[r2SCAN meta-GGA] CaWN3 (P1): volumetric mass density = 6.54 g/cm³, E_hull (compound itself excluded from the hull) = 88 meV/atom, cohesive energy of the solid = 5.70 eV per atom
[r²SCAN+rVV10] beta-V2O5 (P21/m): CBM effective mass = 1.18 m_e
[a fit to the RPA's screening (on r²SCAN's bands)] KBeP (P63/mmc): range-separation parameter μ = 1.20 Å⁻¹
[r²SCAN+rVV10] SmAuSb2 (P4/nmm) (remark: 4f moments left out): magnetic moment per atom = 0.00 μB per atom
[r2SCAN meta-GGA] RbTlPb2F6 (Amm2): volume per atom = 20.7 Å3/atom
[Boltzmann equation in r²SCAN] LaPO4 (P6222): isotropic average of the lattice thermal conductivity tensor at room temperature (Boltzmann transport, r2SCAN meta-GGA) = 4.16 W m-1 K-1; vs experimental value: LaPO4 (P21/c): thermal conductivity = 3.61 W/(m K) (polycrystal, 298 K, from thermal diffusivity)
[r²SCAN+rVV10] NaMgF3 (Pm-3m): lowest Γ-point optical vibrational wavenumber = -40 cm-1, highest phonon frequency at Γ with the non-analytical term correction = 659 cm-1
[phonons alone in r²SCAN, at 300 K] YNi (Cmcm): electron mean free path at room temperature = 5.3 nm
[r2SCAN meta-GGA] CaMgGa6B2 (P3m1): volumetric mass density = 5.03 g/cm³, E_hull (compound itself excluded from the hull) = 293 meV/atom, cohesive energy of the solid = 3.33 eV per atom, N(EF) = 0.30 per eV per atom
[PBEsol, at 300 K with vibrations] AlB2-type ZrB2: mean atomic volume at room temperature from the PBEsol functional with lattice vibrations = 10.17 Å3/atom; vs experimental value: volume = 10.18 Å³/atom (diffraction)
[HSE06 hybrid DFT] K2Sc2As2O7 (P-3m1): theoretical band-gap energy = 5.28 eV
[r2SCAN meta-GGA] La3ScSb2 (P-4m2) (remark: the magnetic order is undecided): largest local moment = 0.36 μB, spontaneous magnetization = 0.05 T, unsigned degree of spin polarisation at EF = 3 %, energetic preference for ferromagnetism over the lowest-lying alternative ordering = -10 meV per magnetic atom